First-principles data

MnNi2 (Fd-3m) was studied in DFT (r2SCAN) (remark: not the ground state), where its E_f equals -0.16 eV/atom. Within WC, MoRhCu2 (P4/mmm) is found to have a V/N of 13.2 Å³ per atom. Within DFT (r2SCAN), ZrVAl2 (I4/mmm) (on the lattice of TiVAl2) is found to have a ⟨d_NN⟩ of 2.740 Å and an average distance from the Zr site to its 12 nearest neighbors of 2.770 Å. Within rMS-RPBEl, LaAgZn2 (R3m) (remark: doubtful: it includes the strain energy of another functional's geometry) is found to have an E_f of -0.26 eV/atom. MgB2C2 (I4/mcm) was studied in DFT-PBEsol (remark: doubtful: the cell is unstable against strain in DFT), where its C11 equals 258.3 GPa, its C12 equals 542.9 GPa, its C13 equals -3.15 GPa, its C33 equals 157.7 GPa and its C44 equals 25.07 GPa. Within vdW-DF-C09, Ti2TaW3 (Cmmm) is found to have an E_f of 0.00 eV/atom. Ag2InSn3 (Fmm2) was studied in TPSS (remark: doubtful: it includes the strain energy of another functional's geometry), where its E_f equals -0.05 eV/atom. Within DFT (r2SCAN), Pb2Sb2O4IBr (Pm) is found to have a V/N of 24.0 Å³ per atom. CdZnPbO4 (Imma) was studied in DFT (r2SCAN) (remark: doubtful: the gap is so narrow that the bands may be inverted), where its harmonic mean of the directional hole effective masses equals 1.712 mₑ. zincblende CdTe (-1.6% [110] uniaxial strain) was studied in DFT (LDA), where its V/N equals 33.0 Å³ per atom. In experiments on unstrained CdTe (F-43m), the volume is 34.01 Å³/atom (diffraction). Within DFT (r2SCAN), Hg5MgS4Te2 (P3m1) is found to have a lowest zone-center optical phonon frequency (negative if imaginary) of 12.77 cm-1. orthorhombic Bi2SiO5 (Cmc21) was studied in SevenNet-l3i5+D3(BJ) (machine-learned potential), where its V/N equals 13.9 Å³ per atom. Within WC, Fe2CoNiPd4P4 (I-42m) is found to have a density of states within about 0.4 eV of the Fermi energy of 0.394 states/eV per atom. Within PET-OMAD-S (machine-learned potential), TiGaN2 (P4/mmm) is found to have an arithmetic mean of the Voigt and Reuss shear moduli of 157.3 GPa, an E_VRH of 393.5 GPa, a highest zone-center phonon frequency of the computed cell of 627.1 cm-1, an isotropic Poisson ratio (VRH) of 0.251, a v_L (polycrystal) of 8.602 km s⁻¹ and a transverse sound velocity v_t of the polycrystalline aggregate of 4.962 km s⁻¹. Within PBEsol+D3(BJ), CaAgI2Br (C2) is found to have an E_f of -1.46 eV/atom. galena (PbS) (Fm-3m) (-1.5% [110] uniaxial strain) was studied in TM, where its calculated energy gap equals 0.24 eV. As measured, unstrained PbS (galena, Fm-3m) has a band gap of 0.4 eV.